Simulation summary

Formula; Symmetry; Method; Bulk modulus (Reuss bound) at room temperature calculated with r²SCAN [GPa]; measured
GaO (gallium monoxide); Pnnm, orthorhombic; r²SCAN+rVV10, Reuss's bound at 300 K; 24.8; -
ordered AlTa0.25Nb0.75O4; P2, monoclinic; r²SCAN, Reuss's bound at 300 K; 246.0; -
Tc3Li6N6HF2; P63/mcm, hexagonal; r²SCAN, Reuss's bound at 300 K; 127.3; -
V3NaO6; P63/m, hexagonal; r²SCAN, Reuss's bound at 300 K; 163.9; -
VTiN2; I41/amd, tetragonal; r²SCAN, Reuss's bound at 300 K; 266.8; -
Au2Ta; I4/mmm, tetragonal; r²SCAN, Reuss's bound at 300 K; 171.2; -
4H-aluminum nitride; -; r²SCAN, Reuss's bound at 300 K; 204.6; AlN (wurtzite, P63mc): bulk modulus 208 GPa (powder, high-pressure XRD)
CoAlB3O8H; Fmm2, orthorhombic; r²SCAN, Reuss's bound at 300 K; 242.1; -
Be2ZnSi3N6; Cm, monoclinic; r²SCAN, Reuss's bound at 300 K; 218.5; -
WCoB; Pnma; r²SCAN, Reuss's bound at 300 K; 344.9; -
ScTiN2; R-3m; r²SCAN, Reuss's bound at 300 K; 243.1; -